[HSEsol] Co4Al2InGe (Pmmm) (remark: doubtful): volume = 12.2 Å³ per atom
[MACE-MPA-0 (machine-learned potential)] CsRbThSrS₄ (P2/m): volume = 32.2 Å³ per atom
[PET-OMat-S (machine-learned potential)] AlPbP (P3m1): volume = 26.3 Å³ per atom
[GGA-PBEsol] Mg₂Cd₂HgSe₅ (Imm2): volume = 27.4 Å³ per atom
[HSE06+D3(BJ)] VTe₂ (P6₃mc) (remark: doubtful): volume = 24.1 Å³ per atom [experimental value: VTe2 (C2/m): volume = 24.47 Å³/atom (diffraction)]
[HISS+SOC] PbGeO₄ (P2₁/c): volume = 10.1 Å³ per atom
[HISS] YZn₆Sb (P4/mmm): volume = 19.3 Å³ per atom
[GGA-PBEsol] ZrAuAgZn (Imm2): volume = 17.2 Å³ per atom